Simulation summary

Q: What does r2SCAN give for α-MnS (Fm-3m)?
A: The average volume per atom is 17.2 A^3/atom.
Experiment gives it a volume of 17.82 Å³/atom (diffraction).

Q: What does r²SCAN+rVV10 give for cesium metazirconate (Cs2ZrO3) (Cmce, no. 64)?
A: The energy relative to competing phases is 96 meV atom⁻¹.